Calculated properties

wurtzite indium mononitride (P6_3mc, #186), ε_biax = +1.5% in the (0001) plane; DFT (PBEsol); bulk modulus B 125 GPa [experiment: unstrained InN (wurtzite, P63mc): bulk modulus = 139 GPa (X-ray)]
cubic cadmium monosulfide (F-43m, #216), ε_biax = -1.2% in the (001) plane; PBEsol on HSE06 bands + SOC; mean mobility of electrons over crystal directions at 300 K 385.4 cm²/(V s); average electron mobility in the strained plane at 300 K 384.6 cm²/(V s); μ_e,⊥(300 K) along the strain-plane normal 387.1 cm²/(V s); hole mobility μ_h at 300 K (averaged over directions) 35.31 cm²/(V s); ⟨μ_h⟩ in the strained plane (300 K) 36.31 cm²/(V s); μ_h (300 K, perpendicular to the strained plane) 33.30 cm²/(V s) [experiment: unstrained CdS (sphalerite, F-43m): electron mobility = 20 cm²/(V s); unstrained CdS (wurtzite, P63mc): hole mobility = 50 cm²/(V s) (300 K)]
dipotassium tetrabromopalladate (K2PdBr4) (P4/mmm, #123), [001] axis strained by +3%, remaining dimensions unchanged; r2SCAN meta-GGA; mean nearest-neighbor separation 2.740 angstrom; d_min(Br–first shell) 2.460 angstrom; maximum first-shell bond length around bromine 2.460 angstrom
Zn2STe (P-4m2); PET-MAD-S 1.6 (machine-learned potential); volume per atom 23.8 Å³/atom
elemental potassium (K) (Fm-3m, #225); PET-MAD-S 1.6 (machine-learned potential); volume per atom 76.7 Å³/atom [experiment: K (Im-3m): volume = 71.77 Å³/atom (66 K, diffraction)]
cubic BaF2 (Fm-3m); DFT (PBEsol); a-axis lattice constant 6.164 angstrom; ρ 4.973 g cm⁻³; mean nearest-neighbor separation 2.669 angstrom; d_min(F–first shell) 2.669 angstrom; maximum first-shell bond length around fluorine 2.669 angstrom [experiment: a = 6.2 Å (cubic, 300 K), density = 4.89 g/cm³ (printed as specific gravity)]
TaNbSi (P3m1, #156); DFT-LDA; volume per atom 16.9 Å³/atom
TaGa3 (I4/mmm, #139); DFT (PBEsol); ρ 10.52 g cm⁻³; mean nearest-neighbor separation 2.670 angstrom; a-axis lattice constant 3.776 angstrom; c-axis lattice parameter 8.633 angstrom; ⟨d_NN⟩ (Ta site, 12-fold coordination) 2.802 angstrom [experiment: a = 3.796, c = 8.704 Å (D022)]
chalcopyrite silver aluminium diselenide; PET-OMAD-S (machine-learned potential); C44 13.26 GPa; VRH Poisson's ratio 0.392; longitudinal sound velocity v_l (polycrystalline) 3.922 km s⁻¹; aggregate shear-wave velocity V_S 1.656 km s⁻¹; Debye temperature Θ_D from the average sound velocity 193.1 K
Hf2CP (R-3m); DFT (PBEsol); ρ(300 K) 18.8 uOhm cm
CaPd5 (P6/mmm, #191); DFT (PBEsol); ρ_ab (phonon-limited, 300 K) 19.24 uOhm cm; phonon resistivity ρ_ph parallel to c at T = 300 K 14.40 uOhm cm; λ_e-ph 0.374; electron mean free path at 300 K 6.759 nm
CSi3 (P-4m2, #115); DFT (PBEsol); ρ 2.743 g cm⁻³; mean nearest-neighbor separation 2.051 angstrom; a-axis lattice constant 3.411 angstrom; c-axis lattice parameter 5.011 angstrom; ⟨d_NN⟩ (C site, 4-fold coordination) 1.977 angstrom